{"formula": "SrLuCuSe₃", "sg": "Cmcm, orthorhombic", "case": "H at an interstitial site (Hᵢ)", "xc": "r2SCAN+rVV10, against HSE06's band edges", "defect's donor level, below the conduction-band bottom [eV]": 0.75, "defect's acceptor level, above the valence-band top [eV]": 1.15, "defect's deepest level, from the nearer band edge [eV]": 0.75}
{"formula": "ZnTe–ZnSe alloy (40% ZnSe) doped with N to 10^17.5 cm⁻³, grown at 500 °C, anion share 0 and a hydrogen partial pressure of 10^−1 bar, with a post-growth anneal at 450 °C", "xc": "VASP (PBEsol with hybrid band edges)", "log10 of the holes per cm³": 17.15, "log10 of the solubility per cm³": 17.97, "supersaturation [eV]": -0.0717}
{"formula": "silicon doped with 3×10¹³ cm⁻³ of aluminum at a strain of +0.38%", "xc": "VASP (PBEsol)", "remark": "the next with an even envelope", "splitting to the next level [meV]": 25.6}
{"formula": "monoclinic wolframite scandium orthoniobate", "xc": "r²SCAN", "density [g/cm³]": 4.80, "energy above competing phases [meV/atom]": -54, "cohesive energy [eV/atom]": 7.00}
{"formula": "BaPtZn", "sg": "P4/nmm, tetragonal", "xc": "r²SCAN", "volume [Å³ per atom]": 25.2}
{"formula": "B2 ZrRu", "sg": "Pm-3m", "case": "(110) surface", "xc": "RPBE", "adsorption energy of whole N2 in RPBE [eV]": -0.48}
{"formula": "Al knock-out event in GaP at +1.9% lattice strain", "xc": "PBEsol Born-Oppenheimer dynamics", "displacement threshold [eV]": 9.09}
{"formula": "C15 GdPt₂", "xc": "r²SCAN", "remark": "the magnetic order is undecided", "net moment [μB per atom]": 2.38, "measured": "net moment 2.33 μB/atom (roughly, by magnetic measurements)"}
{"formula": "CdTe (dopant: As, doping density: 10^19.2/cm³, growth: 1000 °C at anion share 0.55)", "xc": "VASP (PBEsol with hybrid band edges)", "log10 of the holes per cm³": 18.42, "log10 of the compensating charge per cm³": 18.79, "supersaturation [eV]": 0.242}
{"formula": "SrLu11Ir12", "sg": "Cmmm", "case": "(110) surface, another cut", "xc": "r²SCAN", "surface energy [J/m²]": 1.68}
{"formula": "beta-WB", "sg": "Cmcm", "case": "(130) surface", "xc": "r²SCAN", "surface energy [J/m²]": 2.55}
{"formula": "cristobalite-type boron orthophosphate", "xc": "HSE06", "calculated least direct gap [eV]": 9.76}
{"formula": "MgAu₉", "sg": "P3̄m1, trigonal", "case": "(202̄1)-oriented surface", "xc": "r²SCAN", "work function [eV]": 4.92}
{"formula": "antimony(III) oxychloride (SbOCl)", "sg": "P4/nmm, tetragonal", "case": "(001)-oriented surface", "xc": "band alignment in G0W0 (on r2SCAN's bands)", "ionisation energy by G0W0 [eV]": 8.07, "electron affinity by G0W0 at the most stable face [eV]": 4.97}
{"formula": "Si: the Si(001) surface with 3 O added, structure 111b45", "xc": "Our DFT code (PBEsol)", "energy from the start [eV]": -1.02}
{"formula": "BaTa2O6", "sg": "Fm-3m", "xc": "r²SCAN", "energy of formation [eV per atom]": -3.21}
{"formula": "TiTeSe", "sg": "P3m1, trigonal", "xc": "rev-vdW-DF2", "energy of formation [eV per atom]": -0.93}
{"formula": "scheelite-type hafnium orthosilicate", "xc": "r2SCAN+rVV10", "bulk modulus [GPa]": 263}
{"formula": "HSQ (H₂Si₂O₃)", "sg": "P321, trigonal", "xc": "r2SCAN+rVV10", "energy of formation [eV per atom]": -1.92}
{"formula": "As-doped GaN", "xc": "VASP (HSE06 on PBE+U geometries)", "level above the valence edge [eV]": 0.5868, "barrier to hole capture [eV]": 0.0719, "luminescence energy [eV]": 2.40, "radiative electron capture coefficient [10⁻¹³ cm³/s]": 6.06}
{"formula": "holmium oxide fluoride (HoOF)", "sg": "F4̄3m, cubic", "xc": "r²SCAN", "density [g/cm³]": 8.70, "energy above competing phases [meV/atom]": 52, "measured": "HoOF (phase not stated): density 8.4 g/cm³"}
{"formula": "Ca3GaN3", "sg": "P63/m", "xc": "HSE06", "calculated least direct gap [eV]": 2.14}
{"formula": "LiBiMgCl6", "sg": "R3", "case": "gap: HSE06, wavelength: 589, thickness: 500", "xc": "r2SCAN+rVV10 with independent particles and HSE06's gap, at long wavelengths", "long-wave refractive index by independent particles": 1.93, "long-wave birefringence by independent particles": 0.081}
{"formula": "functionalized dimer unit H₂N–Si–Si(O)–Cl", "xc": "Quantum ESPRESSO (PBE, equivalent core)", "N 1s shift [eV]": -0.18, "Si 2p shift of the left atom [eV]": 0.49, "Si 2p shift of the right atom [eV]": 1.26}
{"formula": "PbTi(BO₃)₂", "sg": "R3̄, rhombohedral", "case": "(101̄4)-oriented surface", "xc": "r2SCAN+rVV10", "surface energy [J/m²]": 0.75}
{"formula": "MgPd2Pb", "sg": "Fm-3m", "xc": "r²SCAN", "volume [Å³ per atom]": 17.8}
{"formula": "Ge with 20% Si, doped with 10^17.8 cm⁻³ Al, grown at 600 °C with 10^−1 bar of hydrogen, annealed at 300 °C", "xc": "Our DFT code (r2SCAN)", "remark": "an upper limit", "log10 of the compensating charge per cm³": 12}
{"formula": "BaCeN₂", "sg": "P4/nmm, tetragonal", "xc": "BEEF-vdW", "energy of formation [eV per atom]": -1.03}
{"formula": "ErAuIn", "sg": "P6̄2m, hexagonal", "case": "(112̄1)-oriented surface", "xc": "learned potential, on a structure that it relaxed and DFT didn't", "adsorption energy of H by a learned potential, which relaxed the structure [eV]": -0.52, "adsorption energy of CH3 by a learned potential, which relaxed the structure [eV]": 0.38, "adsorption energy of H less that of CH3 by a learned potential, which relaxed the structure [eV]": -0.90}
{"formula": "Cl-Si(O)-Si-NH₂ surface dimer at ε = +0.72%", "xc": "Quantum ESPRESSO (PBE, equivalent core)", "Si 2p shift of the right atom [eV]": 0.45}
{"formula": "threefold vacancy beside Ti in polar HfO2 at Δμ(O) = −4 eV", "xc": "VASP (HSE06 single points, Freysoldt)", "depth of the first electron [eV]": 2.88, "relaxation energy of the first electron [eV]": 0.960, "binding energy [eV]": 0.463}
{"formula": "YCuSe₂", "sg": "P2/m, monoclinic", "xc": "r²SCAN", "net moment [μB per atom]": 0.00}